crystal; symmetry; system; theory; remark; result; experiment
Sm-type yttrium; -; -; rev-vdW-DF2; -; energy of formation 0.0 eV/atom; -
hexagonal ThNbSi3; P6_3/mmc; -; the bands' velocities (r2SCAN, with PBEsol's spin-orbit correction); -; plasma energy in r2SCAN, with any correction for spin-orbit coupling 3.11 eV; -
AlSiP; P3m1; temperature: 600, bands: hse06, carriers: electrons, doping: 19; AMSET without the carriers' screening of phonons (r2SCAN's bands fitted to HSE06's, with spin-orbit coupling); -; "Seebeck coefficient with 10¹⁹ electrons per cm³ at 600 K by AMSET -378 μV/K; peak power factor with electrons at 600 K by AMSET 40.9 μW/(cm K²); peak power factor with electrons at 600 K by AMSET along the best axis 41.4 μW/(cm K²); ratio of the best axis's peak power factor with electrons at 600 K by AMSET to the worst axis's at that doping 1.0; peak figure of merit with electrons at 600 K for an assumed lattice 1.32"; -
cubic Sc3PbC; Pm-3m; -; Meep, on r2SCAN; -; "wire-grid extinction ratio at 193 nm 16.9 dB; wire-grid transmittance at 193 nm 28 %"; -
hexagonal Co3GaGe2; P6/mmm; -; r2SCAN; -; rise of the highest Raman-active line for 1% of linear compression 7.89 cm⁻¹; -
stannite-type Cu2CdSiTe4; -; -; Boltzmann equation in r2SCAN; -; "mean lattice thermal conductivity at 300 K by the Boltzmann equation in r2SCAN 4.90 W/(m K); lattice thermal conductivity in its worst direction at 300 K by the Boltzmann equation in r2SCAN 4.12 W/(m K); ratio of the best direction's lattice thermal conductivity to the worst's at 300 K by the Boltzmann equation in r2SCAN 1.28; mean width of the phonons, as a share of their frequency, at 300 K by the Boltzmann equation in r2SCAN 1.51 %"; -
RhCu2Ga7; P4/mnc; compare: mixture; PBEsol against the same mixture relaxed again; -; energy in PBEsol above the mixture of its competing phases 11 meV per atom; -
orthorhombic Mg2SnS4; Pnma; -; r2SCAN; -; lattice thermal conductivity in its best direction at 300 K by the Boltzmann equation in r2SCAN 3.51 W/(m K); -
cubic HfNbFe4; F-43m; -; r2SCAN; -; "density 9.74 g/cm³; energy above competing phases 16 meV/atom; cohesive energy 5.37 eV/atom; states at Fermi level 0.72 per eV per atom"; -
monoclinic FeAs4; C2/m; -; r2SCAN; -; "lattice thermal conductivity along a at 300 K by the Boltzmann equation in r2SCAN 26.01 W/(m K); lattice thermal conductivity along b at 300 K by the Boltzmann equation in r2SCAN 28.94 W/(m K); lattice thermal conductivity along c at 300 K by the Boltzmann equation in r2SCAN 20.68 W/(m K); free path beyond which half of the heat is carried at 300 K by the Boltzmann equation in r2SCAN 68.0 nm; mean lattice thermal conductivity with one isotope of each element at 300 K by the Boltzmann equation in r2SCAN 25.29 W/(m K); share of the heat-carrying phonons' scattering that is by four-phonon collisions at 300 K by the Boltzmann equation in r2SCAN 4.6 %"; -
spinel silver orthomolybdate; -; -; HSE06; -; volume 15 Å³/atom; volume = 14.45 Å³/atom (298 K, diffraction)
orthorhombic scandium chromite; Pnma; -; HSE06, on the structure from r2SCAN+U; -; electronic permittivity 4.87; -
orthorhombic ScPt2In2; Pmmn; -; r2SCAN+rVV10; -; "density 11.10 g/cm³; energy above competing phases 20 meV/atom; cohesive energy 5.22 eV/atom; states at Fermi level 0.46 per eV per atom"; -
triclinic InTe5; P-1; -; r2SCAN; -; energy of formation -0.1 eV/atom; -
orthorhombic CaSc2S4; Pnma; -; r2SCAN+rVV10; -; "lattice thermal conductivity along a at 300 K by the Boltzmann equation in r2SCAN 2.25 W/(m K); lattice thermal conductivity along b at 300 K by the Boltzmann equation in r2SCAN 6.16 W/(m K); lattice thermal conductivity along c at 300 K by the Boltzmann equation in r2SCAN 3.12 W/(m K); free path beyond which half of the heat is carried at 300 K by the Boltzmann equation in r2SCAN 16.7 nm; mean lattice thermal conductivity with one isotope of each element at 300 K by the Boltzmann equation in r2SCAN 3.89 W/(m K); share of the heat-carrying phonons' scattering that is by four-phonon collisions at 300 K by the Boltzmann equation in r2SCAN 13.2 %"; -
Heusler ScPd2Sn; Fm-3m; -; r2SCAN; -; net moment 0.0 μB/atom; -
NaGaTe2; I4/mcm; (110) surface; r2SCAN+rVV10; -; surface energy 0.3 J/m2; -
monoclinic Rb2InGe4As7; Cm; -; r2SCAN; -; "shear modulus 15 GPa; Young's modulus 36 GPa"; -
Ta2MnAl3; R-3m; gap: HSE06, wavelength: 248, period: 100, width: 30, height: 150; an index that was given by hand; with an index that was given by hand; "wire-grid extinction ratio at 248 nm 26.9 dB; wire-grid transmittance at 248 nm 50 %; film's refractive index n at 248 nm 1.69; film's extinction coefficient k at 248 nm 2.71"; -
indium monophosphide; -; -; r2SCANh; -; net moment 0.0 μB/atom; -
powellite (calcium molybdenum oxide); -; (112) facet; r2SCAN; -; surface energy 0.6 J/m2; -
TiOF; P4/mmm; wavelength: 633, thickness: 10; r2SCAN; -; "least plasma energy over polarisations 3.62 eV; ratio of the second-greatest to the greatest of the three principal plasma energies 1; width of the clear window above the lowest plasmon 2.10 eV; reflectance at 633 nm 71 %; plasmonic quality −ε1/ε2 at 633 nm 6.53; lightness L* 79"; -
rhombohedral In6ReO12; R-3; gap: own, wavelength: 248, period: 100, width: 30, height: 150; Meep, on r2SCAN; -; "wire-grid extinction ratio at 248 nm 9.7 dB; wire-grid transmittance at 248 nm 59 %"; -
inverse perovskite Ba3PbO; Pm-3m; -; r2SCAN+rVV10; -; energy of formation -1.6 eV/atom; -